Computed values

Formula; Symmetry; System; Functional; Calculated direct gap E_g,dir [eV]; measured
rhombohedral Li₂MgZnN₂; R3m; -; r²SCAN; 1.939; -
Cs2CuAuI6; I4/mmm; -; MS2; 1.021; -
Ti3PtS8; R-3m; at 3 GPa; HSE12s; 0.666; -
ZrTiO4; P-421m; -; GW (G0W0 from r²SCAN); 3.996; ZrTiO4 (alloy, Pbcn): band gap 3.65 eV (diffuse reflectance at room temperature)
Ga2S2ClI; Pmm2; on the lattice of Cr2S2ClI; HSE; 1.792; -
orthorhombic KAg₃ZrSe₂S₂; Cmm2; -; r²SCAN0; 3.819; -
rhombohedral GeSb₆S₁₀; R3̄m; -; B3PW91; 1.232; -
tetragonal V₂CoIrSi₂; P4̄m2; cell parameters taken from Nb₂CoIrSi₂; mBJ; 0.739; -